Calculated properties

At the PBE level, B$_{2}$O$_{3}$ (I2$_{1}$3, no. 199) shows a volume of 16.5 Å3/atom. As measured, B2O3 (P3121) has a volume of 9.05 Å³/atom (diffraction).
According to PBE, Pb3I5Cl (P2/m) has a ΔE$_{f}$ of -0.75 eV atom⁻¹.
According to G₀W₀@r²SCAN, spinel Y2CdSe4 (Fd-3m) has a smallest direct quasiparticle gap from G0W0 on top of r2SCAN of 2.02 eV and a difference between the direct and fundamental band gaps (G0W0 from r2SCAN) of 0.00 eV.
According to the RPA on two polymorphs (on PBEsol's orbitals), w-BN (P63mc) has a RPA energy relative to the other polymorph of 7 meV atom⁻¹.
According to r²SCAN+rVV10, TcBr$_{4}$ (P2/m, no. 10) has a density of 5.00 g/cm^3, a cohesive energy (E$_{coh}$) of 3.03 eV atom⁻¹ and an electronic DOS g(E$_{F}$) of 0.245 per eV per atom.
At the r²SCAN level, calcite-type NiCO$_{3}$ shows a maximum atomic magnetic moment μ$_{max}$ of 1.67 μ_B, a net magnetization of 0.00 T and an E(lowest non-FM order) − E(FM) of -9 meV per magnetic atom. In the lab, it shows an ordered moment of 1.9 μB (for Ni, at 4.5 K, by neutron diffraction, on a powder).
At the r²SCAN level, SnRu$_{2}$Pa$_{2}$ (I4$_{1}$/amd, no. 141) shows a net magnetization of 0.00 Bohr magnetons per atom.
According to r²SCAN+U, Rb2LiCoF6 (P63mc) has a density of 4.14 g/cm^3 and an E$_{compound}$ − E$_{competing}$ phases of 11 meV atom⁻¹.
According to r²SCAN, Re$_{2}$ScO$_{6}$ (P2$_{1}$/c, no. 14) has a centre of gravity of the occupied O p-orbital PDOS of -5.54 eV.
According to r²SCAN, CsNaCdO2 (Pnma) has a net magnetization of 0.00 Bohr magnetons per atom.
At the HSE06 level, SrZnO2 (Pnma) shows a calculated lowest direct bandgap of 3.90 eV. As measured, SrZnO2 (Pnma) has a band gap of 3.95 eV (nanostructure, optical absorption edge).
According to HSE06, ReCsCl$_{4}$ (I4/mcm, no. 140) has a calculated energy gap of 3.43 eV.